Calculated properties

## Rb4BaV5O15 (C2/m, monoclinic)
r²SCAN results
magnetic moment: 0.0 μB/atom

## MgZn3S4 (P3m1), +2% biaxial strain in the (0001) plane
MACE-MPA-0+D3(BJ) (machine-learned potential) results
cell volume per atom: 21 Å³ per atom

## TiMo3 (R-3m, rhombohedral)
PBEsol results
near-Fermi-level density of states (DOS, window half-width ≈ 0.2 eV): 0.788 states/eV per atom
average band velocity magnitude at EF: 5.467 10⁵ m/s
directionally averaged bare plasma frequency: 7.220 eV
Drude ħω_p (ab-plane component): 6.750 eV
c-axis unscreened plasma energy: 8.079 eV
directionally averaged resistivity–mean free path product: 6.610 10⁻¹⁶ Ω m²

## Zn2Mn3O8 (C2/m)
PBE+U results
magnetic moment: 0.7 μB/atom

## Au2CuInSn4 (Pmn21, orthorhombic), at a pressure of 1 GPa
PBEsol results
longest center-to-vertex distance in the Sn coordination polyhedron: 3.497 angstrom
relative volume variation: -1.347 %

## Ga4Al4N7As (Pm, monoclinic), +1.6% uniaxial deformation along [100]
PBE+D3(BJ) results
computed band gap: 0.0 eV

## In3Ga2AlP6 (P3m1)
PBEsol results
heat of formation: -0.3 eV per atom

## VHf2NbC4 (Pmmm, orthorhombic), (001) plane strained biaxially by -2%
r²SCAN results
cell volume per atom: 11 Å³ per atom

## HgZn2Te3 (P63mc, hexagonal)
r²SCAN results
remark: without LO-TO splitting
maximum zone-center phonon frequency (no LO-TO splitting): 195 cm-1

## FeCo3 (Cmmm, orthorhombic), (001) plane strained biaxially by +1.2%
revTPSS results
computed band gap: 0.0 eV

## Sn2Si6C7Ge (P3m1, trigonal)
r2SCAN+rVV10 results
remark: doubtful: it includes the strain energy of another functional's geometry
heat of formation: 0.2 eV per atom

## Mg2Zn3S4Se (R3m, rhombohedral)
PET-OMat-S (machine-learned potential) results
cell volume per atom: 22 Å³ per atom

## BaLaZr2O6 (Fm-3m, cubic)
SevenNet-0 (machine-learned potential) results
GH: 60.45 GPa
E_Hill: 159.4 GPa
elastic constant C11: 274.5 GPa
elastic constant C12: 82.25 GPa
elastic constant C44: 43.92 GPa
Poisson's ratio (Voigt–Reuss–Hill average): 0.318

## WTeO6 (P4/mmm, tetragonal)
PET-OMat-S (machine-learned potential) results
GH: 131.2 GPa
E_Hill: 317.3 GPa
elastic constant C11: 562.1 GPa
elastic constant C12: -4.70 GPa
elastic constant C13: -2.36 GPa
elastic constant C33: 533.2 GPa

## CdMnTe2 (Cmmm, orthorhombic), (100) plane strained biaxially by -2%
PBE results
largest on-site spin moment: 4.048 μB
E(ε) − E(0): 6.281 meV atom⁻¹
average in-plane normal stress (+ tensile, − compressive): -1.741 GPa

## Ag2Se (P212121), +1.5% biaxial strain in the (001) plane
PET-MAD-S 1.6 (machine-learned potential) results
cell volume per atom: 20 Å³ per atom
experiment: unstrained Ag2Se (P212121): volume 19.86 Å³/atom (290 K, diffraction)

## TaPtS4 (P2/m, monoclinic)
PBE results
electronic DOS g(EF): 0.662 states/eV per atom

## α-quartz SiO2, (0001) in-plane biaxial strain of +2.4%, no out-of-plane cell relaxation
r²SCAN results
remark: doubtful
hole eff. mass (directional harmonic avg.): 3.553 m_0

## LiCrS2 (P-3m1, trigonal)
r²SCAN results
remark: not the ground state
magnetic moment: 0.8 μB/atom

## 2H-WTe2
PBE0@PBE results
computed Eg^dir: 2.092 eV

## Cd2InSbO2 (I4/mmm, tetragonal), at a pressure of 2.5 GPa
WC results
near-Fermi-level density of states (DOS, window half-width ≈ 0.2 eV): 0.130 states/eV per atom

## AgAuS (Cmcm, orthorhombic)
PBEsol results
electron effective mass: 0.11 m_0

## cubic PbHfO3
RPBE results
cell volume per atom: 15 Å³ per atom
experiment: PbHfO3 (Pbam): volume 14.10 Å³/atom (100 K, diffraction)

## GeZr2O6 (C2)
PBE results
average distance from the Zr site to its 4 nearest neighbors: 1.966 angstrom